Calculated properties

| Crystal | Space group | System | Functional | Remark | Result | lab value |
|---|---|---|---|---|---|---|
| K3NaPd2Te4 | Pmm2 | - | r²SCAN | - | volume per atom 31.5 Å³/atom | - |
| Ta$_{3}$O$_{7}$F | Cmmm, No. 65 | - | r²SCAN | - | E$_{f}$ -3.09 eV per atom | - |
| Cr$_{2}$N | P-3m1, No. 164 | - | GGA-PBEsol | - | volume per atom 9.5 Å³/atom | Cr2N (P-31m): volume 9.97 Å³/atom (diffraction) |
| Tl2NiCoCl6 | P4/mmm | - | r2SCAN+U+rVV10 | - | density 5.43 g/cc; E$_{compound}$ − E$_{competing}$ phases 29 meV per atom | - |
| La$_{2}$Nb$_{2}$N$_{5}$F | Cm, No. 8 | - | r2SCANh | - | magnetization M 0.00 μB/atom | - |
| Na$_{2}$VO$_{3}$ | Fddd, No. 70 | - | r2SCAN+U | the magnetic order is undecided | magnetization M 0.17 μB/atom | - |
| CuFeGe$_{2}$O$_{6}$ | C2/c, No. 15 | - | r²SCAN | - | volume per atom 11.5 Å³/atom | - |
| TlInAl2Te4 | I422 | - | r2SCAN+rVV10 | - | volume per atom 30.6 Å³/atom | - |
| FeSc$_{4}$Al$_{3}$O$_{12}$ | P-6m2, No. 187 | - | r2SCAN+U | - | largest atom-resolved magnetic moment 3.77 μB; net magnetization 0.00 T; magnetic energy difference ΔE = E$_{other}$ − E$_{FM}$ (lowest-energy other order) -253 meV per magnetic atom | - |
| Co$_{4}$NdB$_{4}$ | P4$_{2}$/n | - | GGA-PBE | - | E$_{f}$ -0.47 eV per atom | - |
| CuSbS$_{2}$ | Pnma, No. 62 | - | HSEsol | - | computed smallest valence-to-conduction band separation at the same k-point 1.71 eV; computed fundamental gap including spin–orbit effects 1.61 eV; density 5.14 g/cc; E$_{compound}$ − E$_{competing}$ phases -34 meV per atom | smallest direct gap 1.6 eV (300 K, optical absorption), band gap 1.5 eV (direct, p-type), density 4.98 g/cm³ (orthorhombic) |
| LuY2H6 | P4/nmm | - | r²SCAN | - | density 5.88 g/cc; E$_{compound}$ − E$_{competing}$ phases 4 meV per atom; E$_{coh}$ 3.74 eV per atom; total density of states (TDOS) at E$_{F}$ 0.21 per eV per atom | - |
| LiClO$_{3}$ | Pmn2$_{1}$, No. 31 | - | r²SCAN | - | computed E$_{g}$ 3.79 eV | - |
| Hf$_{2}$FeP$_{2}$ | P-3m1, No. 164 | - | r2SCAN+rVV10 | - | largest atom-resolved magnetic moment 1.18 μB; net magnetization 0.00 T; unsigned degree of spin polarisation at E$_{F}$ 0.0 %; magnetic energy difference ΔE = E$_{other}$ − E$_{FM}$ (lowest-energy other order) -35 meV per magnetic atom | - |
| Fe3Si2O6(OH)3 | P31m | - | r²SCAN | - | density 3.44 g/cc; E$_{compound}$ − E$_{competing}$ phases 47 meV per atom; E$_{coh}$ 5.17 eV per atom; total density of states (TDOS) at E$_{F}$ 0.36 per eV per atom | - |
| W2Ir3B5 | Immm | no spin | r²SCAN | - | E$_{f}$ 0.10 eV per atom | - |
| Cs2KBi | P63/mmc | - | HSE | - | computed smallest valence-to-conduction band separation at the same k-point 0.62 eV | - |
| GaSi2As | I-42d | - | HSE | - | computed E$_{g}$ 1.04 eV | - |
| Li3Sn | P63/mmc | - | GGA-PBE | - | volume per atom 20.4 Å³/atom | - |
| Hg$_{3}$AsS$_{4}$Br | P6$_{3}$mc, No. 186 | - | r2SCAN+D4 | - | volume per atom 25.3 Å³/atom | - |
| V3Mo3Si2 | R32 | - | r²SCAN | - | volume per atom 13.6 Å³/atom | - |
| Cs$_{2}$ThUO$_{6}$ | Fm-3m, No. 225 | - | r²SCAN | - | volume per atom 17.8 Å³/atom | - |
| Ag$_{2}$SnBr$_{6}$ | R-3, No. 148 | - | vdW-DF3-opt2 | - | magnetization M 0.00 μB/atom | - |
| CrCO$_{3}$ | C2/c, No. 15 | - | r2SCAN+U | - | volume per atom 10.3 Å³/atom | - |
| Sr$_{2}$Cu$_{2}$ThSe$_{5}$ | C2/m, No. 12 | - | r2SCAN+rVV10 | - | E$_{f}$ -1.62 eV per atom | - |
| Co(IO$_{3}$)$_{3}$ | R3, No. 146 | - | HSE | - | computed E$_{g}$ 4.01 eV | - |
| PaCoGeH$_{2}$ | P-6m2, No. 187 | - | r2SCAN+rVV10 | - | volume per atom 11.7 Å³/atom | - |
| Al$_{2}$W$_{3}$O$_{12}$ | R3, No. 146 | - | r²SCAN | - | density 4.60 g/cc; E$_{compound}$ − E$_{competing}$ phases 50 meV per atom; E$_{coh}$ 6.39 eV per atom | Al2W3O12 (Pbcn): density 5080 kg/m³ |
| LiCa2ReH6 | Fm-3m | - | r²SCAN | - | density 4.73 g/cc; E$_{coh}$ 3.30 eV per atom | - |
| 4H-SrMnO$_{3}$ | P6$_{3}$/mmc, No. 194 | - | HSE | - | magnetization M 0.00 μB/atom | - |
| Ba$_{2}$Mn$_{3}$CoAs$_{4}$ | P4$_{2}$/nnm, No. 134 | - | r²SCAN | - | E$_{compound}$ − E$_{competing}$ phases 51 meV per atom | - |
| Cs$_{2}$CuMnF$_{6}$ | P4$_{2}$/mnm, No. 136 | - | r2SCAN+U | - | density 5.20 g/cc; E$_{compound}$ − E$_{competing}$ phases 19 meV per atom | - |